Calculated properties

In the lab, NiSi (Pnma) shows a volume of 12.10 Å³/atom (diffraction).
Q: What does DFT-PBE give for MnP-type NiSi in Pnma?
A: The mean atomic volume is 12 Å3/atom.

Q: What does DFT-r2SCAN give for orthorhombic W₂MoO₉ in Cmmm, No. 65 ((001) biaxial strain, ε = -2.25%)?
A: The avg. in-plane stress (+ = tension) is -11.74 GPa.

Task: estimate the SevenNet-l3i5 (machine-learned potential) result for Si2GeSn in P3m1 (+1.6% biaxial strain in the (11-20) plane).
Answer: strain-induced change in total energy 4.208 meV/atom and avg. in-plane stress (+ = tension) 1.676 GPa

Q: What does DFT-PBEsol give for monoclinic LiCo₂AlO₄ in C2/m, No. 12?
A: The formation energy from the elements is -1.6 eV/atom.

Q: What does r2SCAN+rVV10 give for alpha-cristobalite SiO₂?
A: The min. optical phonon freq. at Γ (imag. as negative) is 65.32 1/cm.

When unstrained GeBi4Te7 (P-3m1) is measured, the band gap is 0.22 eV (0 K).
Q: What does HSE06@PBE give for trigonal GeBi₄Te₇ in P-3m1, No. 164 ((0001) biaxial strain, ε = -1%)?
A: The calculated min. direct gap is 0.719 eV.

Q: What does EAM (force field) give for monoclinic TiWAl₂Co₂ in Pm, No. 6?
A: The Hill shear modulus is 50.66 GPa, the Hill-averaged Young's modulus is 136.1 GPa, the maximum zone-centre vibrational frequency of the computational cell is 456.3 1/cm and the energy relative to the Imm2 ordering is -16.78 meV/atom.

Q: What does BLYP give for Ta4NbWCN5 in Pm?
A: The density of states N(E) averaged over approximately E_F ± 0.4 eV is 0.150 states/eV per atom.